Simulation summary

As measured, CdSnAs2 (I-42d) has a = 6.092 Å (chalcopyrite, X-ray diffraction). chalcopyrite CdSnAs2 (I-42d) was studied in HSE, where its lattice parameter a equals 6.145 Å and its c lattice constant equals 12.025 Å.

As measured, BiTeCl (P63mc) has a = 4.241 Å. BiTeCl (P63mc) was studied in HSE, where its lattice parameter a equals 4.276 Å and its c lattice constant equals 13.685 Å.

As measured, ZrCl2 (R3m) has a = 3.38 Å (3-layer polytype). 3R-zirconium(II) chloride was studied in revPBE (remark: it relaxed far from the starting structure), where its lattice parameter a equals 3.441 Å and its c lattice constant equals 26.313 Å.

In the lab, TmPO4 (I41/amd) shows a = 6.848, c = 5.994 Å (zircon). Within r2SCAN+rVV10, xenotime thulium orthophosphate is found to have a lattice parameter a of 6.775 Å and a c lattice constant of 5.940 Å.

As measured, W10O29 (P2/m) has a = 12.08, b = 3.782, c = 23.62 Å (polycrystal, powder X-ray diffraction, on the paper's own axes). Within r²SCAN, monoclinic W10O29 (P2/m, #10) is found to have a lattice parameter a of 12.149 Å, a unit-cell edge length b of 3.773 Å, a c lattice constant of 23.647 Å and an interaxial angle β of 94.91 deg.

Measurements on Zn2P2S6 (C2/m) find a = 5.98, b = 10.347, c = 6.806 Å (295 K, powder XRD, on the paper's own axes). monoclinic Zn2P2S6 (zinc hexathiohypodiphosphate) (C2/m, #12) was studied in MS2, where its lattice parameter a equals 5.952 Å, its unit-cell edge length b equals 10.314 Å, its c lattice constant equals 7.148 Å and its interaxial angle β equals 106.01 deg.

When TiC (Fm-3m) is measured, a = 4.32 Å. Within OFR2, rock-salt TiC (Fm-3m) is found to have a lattice parameter a of 4.318 Å.

Measurements on TmAs (Fm-3m) find a = 5.719 Å (NaCl structure). Within r2SCANh, rock-salt thulium monoarsenide is found to have a lattice parameter a of 5.716 Å.

When AgTlTe2 (I-4m2) is measured, a = 3.92, c = 15.22 Å (298 K). tetragonal AgTlTe2 (I-4m2, #119) was studied in HSE, where its lattice parameter a equals 3.597 Å and its c lattice constant equals 17.920 Å.

As measured, Cu2La (P6/mmm) has a = 4.345, c = 3.819 Å (diffraction). Within r²SCAN, hexagonal Cu2La (P6/mmm, #191) is found to have a lattice parameter a of 4.297 Å and a c lattice constant of 3.872 Å.

Measurements on Mn2BaP2 (I4/mmm) find a = 4.038, c = 13.065 Å (ThCr2Si2-type tetragonal, 300 K, powder XRD). tetragonal Mn2BaP2 (I4/mmm, #139) was studied in LDA, where its lattice parameter a equals 3.737 Å and its c lattice constant equals 12.357 Å.

Experiment gives Pt3Cr (Pm-3m) a = 3.873 Å (diffraction). L12 Pt3Cr (Pm-3m, #221) was studied in BLYP, where its lattice parameter a equals 3.989 Å.

When Pd2Si (P-62m) is measured, a = 6.493 Å (Fe2P type). Within HSE, hexagonal Pd2Si (dipalladium silicide) (P-62m, #189) is found to have a lattice parameter a of 6.439 Å and a c lattice constant of 3.503 Å.

As measured, Tm (P63/mmc) has a = 3.54, c = 5.56 Å (hexagonal). Within r2SCAN0, hexagonal close-packed thulium is found to have a lattice parameter a of 3.543 Å and a c lattice constant of 5.710 Å.

Within LAK, monoclinic ErCl3 (erbium(III) chloride) (C2/m, #12) is found to have a lattice parameter a of 6.853 Å, a unit-cell edge length b of 11.816 Å, a c lattice constant of 6.326 Å and an interaxial angle β of 110.73 deg.

In experiments on Co2Hf (Fd-3m), a = 6.896 Å (C15, 298 K). C15 Co2Hf (Fd-3m, #227) was studied in revPBE, where its lattice parameter a equals 6.931 Å.